Computed values

With SevenNet-0 (machine-learned potential), we obtain for BiPd$_{8}$Sn$_{2}$ (C2/m) (remark: without LO-TO splitting) a top zone-centre optical mode of 170 1/cm. Calculations on Heusler Co$_{2}$FeGe (Fm-3m) (under biaxial strain of +2% in the (001) plane) with LDA yield a Fermi velocity averaged over the Fermi surface of 2.102 10⁵ m/s, a spin polarization ratio near the Fermi energy of -66.41 %, a highest spin moment of any atom of 2.627 μ_B, an E(ε) − E(0) of 4.103 meV per atom and an avg. in-plane stress (+ = tension) of 3.307 GPa. Calculations on Sb$_{2}$SnTe$_{4}$ (R-3m) ([1-100] axis strained uniaxially by -0.75%) with r²SCAN+rVV10 yield a volume per atom of 32.6 Å³/atom. When unstrained Sb2SnTe4 (R-3m) is measured, the volume is 31.94 Å³/atom (diffraction). With r2SCAN, we obtain for LiBa2CuO4 (P4/mmm) a calculated lowest direct bandgap of 0.875 eV. With PBEsol, we obtain for Ba4Ga6O12S (I-43m) a strong optical absorption onset E$_{onset}$ at 10 μm⁻¹ of 4.173 eV, a reflectance at 589 nm of 10.12 %, a n(589 nm) of 1.933, a 589 nm extinction coefficient of 0.000, a n(193 nm) of 1.949 and a 193 nm extinction coefficient of 0.472. Calculations on SnGeSe2 (R-3m) (+1% uniaxial strain along [11-20]) with mBEEF yield an E(ε) − E(0) of 0.358 meV per atom and a σ$_{uniaxial}$ (tensile > 0) of 0.529 GPa. With GAM, we obtain for CoInMn$_{2}$ (F-43m) a calculated band gap E$_{g}$ of 0.00 eV. Calculations on Mn2RhSe4 (C2/m) (spins up-up-down) with WC yield a net magnetic moment μ of 0.24 μB per atom. With PBEsol, we obtain for Te$_{4}$Ti$_{5}$ (I4/m) (at 1 gigapascals) a DOS within ~0.2 eV of E$_{F}$ of 0.724 states/eV per atom. Calculations on CdFeHf$_{2}$ (P4/mmm) with PBEsol+DMFT yield a max. long-lived d moment (PM state) of 0.415 μ_B, a largest instantaneous d-electron local moment of 1.714 μ_B and a ratio of the quasiparticle effective mass to the band mass of 1.270. Calculations on FeIrZn$_{6}$ (Pmm2) with HSE06 (remark: not the ground state) yield a volume per atom of 14.1 Å³/atom. Calculations on cadmium cyanamide (CdCN$_{2}$) (R-3m) (shear strain of +1.2% between the [11-20] and [0001] directions) with TASK yield a calculated lowest direct bandgap of 4.066 eV. With HSE06, we obtain for ClLiO$_{2}$ (Cmcm) (remark: doubtful: it relaxed to a cell whose proportions differ from the given one's by over 8%) a calculated band gap E$_{g}$ of 4.86 eV. Calculations on Ca$_{2}$Co$_{2}$Mg (Immm) with PBEsol yield a net magnetic moment μ of 0.29 μB per atom. With HSE12, we obtain for Ir$_{7}$Sn (Fm-3m) ([110] axis strained uniaxially by +2.4%) a DOS within ~0.2 eV of E$_{F}$ of 0.452 states/eV per atom. With vdW-DF-C09, we obtain for AlBa$_{6}$PSb (P-6) a DOS within ~0.2 eV of E$_{F}$ of 0.749 states/eV per atom. With OFR2, we obtain for As$_{3}$B$_{2}$In$_{2}$Sb (Fmm2) (at 1 gigapascals) a volume per atom of 21.2 Å³/atom. Calculations on aluminium telluride (Al$_{2}$Te$_{3}$) (I4$_{1}$md) ([110] axis strained uniaxially by +3.6%) with HSE06 yield a volume per atom of 36.1 Å³/atom. Calculations on N2O (Pnma) (at 4 GPa) with PET-OMAD-S+D3(BJ) (machine-learned potential) yield a volume per atom of 11.5 Å³/atom. Calculations on Al$_{2}$Co$_{6}$Mg$_{3}$Si (Immm) (at 4.5 gigapascals) with r2SCAN yield a unit-cell parameter a of 4.020 angstrom, a lattice parameter b of 5.688 angstrom, a lattice parameter c of 12.05 angstrom, a density of 6.130 g/cc, a mean nearest-neighbour (NN) spacing of 2.428 angstrom and a smallest first-neighbour distance of magnesium of 2.441 angstrom. With HSE06+BSE, we obtain for Cl$_{4}$Ge$_{2}$H$_{2}$ (P2$_{1}$/c) a binding energy E$_{b}$ of the lowest-energy direct exciton of 1.849 eV, a lowest bright exciton energy of 3.710 eV and a BSE refractive index at 589 nm of 1.822. Calculations on InN$_{2}$Ti$_{3}$ (P6$_{3}$/mmc) (at 16 gigapascals) with r2SCAN yield a DOS within ~0.4 eV of E$_{F}$ of 0.470 states/eV per atom. Calculations on S$_{3}$Sb (P-1) (lattice fixed to that of VS$_{3}$) with r²SCAN+D3(BJ) yield a mean nearest-neighbour (NN) spacing of 2.121 angstrom and a mean distance between the antimony site and the 8 closest atoms of 2.785 angstrom. With r2SCAN, we obtain for TiPdPt6 (C2/m) an E$_{f}$ of -0.49 eV per atom.